DFT results

We ran PBE on VW4Si10 (I4/mmm) (at 4 GPa) and found that its lattice constant a is 3.189 Å, its lattice constant c is 39.08 Å, its density is 8.918 g/cm³, its mean distance to the nearest neighbour is 2.569 Å, its shortest distance from W to its first shell of neighbours is 2.594 Å and its longest distance from W to its first shell of neighbours is 2.653 Å.
When MnFeNi2 (Imm2) (+1% (001) biaxial strain) is calculated with PBEsol, the lattice constant a is 3.521 Å, the lattice constant b is 3.522 Å, the lattice constant c is 6.920 Å, the density is 8.830 g/cm³, the mean distance to the nearest neighbour is 2.449 Å and the shortest distance from Mn to its first shell of neighbours is 2.442 Å.
We ran PBEsol on Ca2FeVO6 (P4/mmm) and found that its lattice constant a is 3.754 Å, its lattice constant c is 7.399 Å, its density is 4.507 g/cm³ and its mean distance to the nearest neighbour is 1.999 Å.
We ran rev-vdW-DF2 on MgCu2O3 (P4mm) and found that its lattice constant a is 3.864 Å, its lattice constant c is 10.00 Å, its density is 4.436 g/cm³, its mean distance to the nearest neighbour is 1.953 Å, its shortest distance from Mg to its first shell of neighbours is 1.961 Å and its longest distance from Mg to its first shell of neighbours is 1.994 Å.
When LaGaAs (I-4m2) is calculated with PBEsol, the lattice constant a is 4.119 Å, the lattice constant c is 16.24 Å, the density is 6.837 g/cm³, the mean distance to the nearest neighbour is 2.712 Å, the shortest distance from As to its first shell of neighbours is 2.461 Å and the longest distance from As to its first shell of neighbours is 2.461 Å.
When Ti2Cl3I3 (Amm2) (-0.5% uniaxial strain along [100]) is calculated with PBE+D3(BJ), the lattice constant a is 5.888 Å, the lattice constant b is 11.61 Å, the lattice constant c is 6.886 Å, the density is 4.111 g/cm³, the mean distance to the nearest neighbour is 2.547 Å and the shortest distance from Ti to its first shell of neighbours is 2.420 Å.
When ordered Sn0.625Si0.375 (P-43m) is calculated with PBE, the lattice constant a is 6.213 Å, the density is 4.694 g/cm³ and the mean distance to the nearest neighbour is 2.674 Å.
We ran PBEsol on α-boron oxide and found that its lattice constant a is 4.351 Å, its lattice constant c is 8.340 Å, its density is 2.536 g/cm³ and its mean distance to the nearest neighbour is 1.372 Å. Experiment gives it a = 4.33, c = 8.32 Å (hexagonal) and a density of 2.56 g/cm³ (B2O3-I (hexagonal)).
When demicheleite-(Cl) (bismuth sulfochloride) (Pnma) is calculated with PBE+D3(BJ), the lattice constant a is 7.779 Å, the lattice constant b is 3.987 Å, the lattice constant c is 9.779 Å, the density is 6.055 g/cm³ and the mean distance to the nearest neighbour is 2.730 Å. In the lab, it shows a = 7.7, b = 4, c = 9.87 Å (diffraction, on the paper's own axes) and a density of 6.04 g/cm³ (298 K, X-ray).
We ran PBE on SrPbTi2O6 (P4/mmm) (uniaxially strained by -2% along [001]) and found that its lattice constant a is 3.974 Å, its lattice constant c is 7.752 Å, its density is 6.601 g/cm³, its mean distance to the nearest neighbour is 2.123 Å, its shortest distance from Pb to its first shell of neighbours is 2.803 Å and its longest distance from Pb to its first shell of neighbours is 2.810 Å.
When Fe3Ni2 (C2/m) is calculated with PBEsol, the lattice constant a is 11.48 Å, the lattice constant b is 3.972 Å, the lattice constant c is 2.422 Å, the density is 8.680 g/cm³, the mean distance to the nearest neighbour is 2.399 Å and the β of the conventional cell is 99.31 °.
When Ta6MnCoC8 (C2/m) is calculated with PBEsol, the lattice constant a is 11.99 Å, the lattice constant b is 4.399 Å, the lattice constant c is 6.350 Å, the density is 13.33 g/cm³, the mean distance to the nearest neighbour is 1.871 Å and the β of the conventional cell is 105.4 °.